In2AlN3 (I-4m2), +1.5% biaxial strain in the (001) plane by PET-OMat-S (machine-learned potential) => volume 14.2 Å³/atom
Li4BaAs2 (R-3m) by PET-OMAD-S (machine-learned potential) => volume 20.2 Å³/atom
orthorhombic ordered EuRh<sub>2</sub>As<sub>0.5</sub>P<sub>1.5</sub> (Amm2) by HSEsol => volume 16.0 Å³/atom
Al$_4$CuSi (No. 141) by GGA-PBEsol => volume 16.8 Å³/atom
IrPdPt$_2$ (No. 123) by PET-OMat-S (machine-learned potential) => volume 15.2 Å³/atom
L12 TaIr3 (Pm-3m) by PET-OMat-S (machine-learned potential) => volume 15.1 Å³/atom; vs expt.: volume 14.67 Å³/atom (diffraction)
Fe$_2$PdPt (No. 123) by GGA-PBEsol => volume 13.3 Å³/atom
O$_4$Sc$_2$Zn (No. 160), 12 GPa by r²SCAN => volume 11.5 Å³/atom
beta-TaNO (P21/c) by PET-OMat-S (machine-learned potential) => volume 10.9 Å³/atom; vs expt.: volume 10.76 Å³/atom (diffraction)
GeMgZr$_2$ (No. 123) by LDA => volume 18.6 Å³/atom
AgCu$_4$Li$_5$ (No. 65), uniaxial [100] strain of -2.25% by HSE => volume 14.2 Å³/atom
rhombohedral CuO$_2$Sc, (11$\bar{2}$0) in-plane biaxial strain of +1.5% by optB88-vdW => volume 13.2 Å³/atom; vs expt.: unstrained CuO2Sc (R-3m): volume 12.75 Å³/atom (diffraction)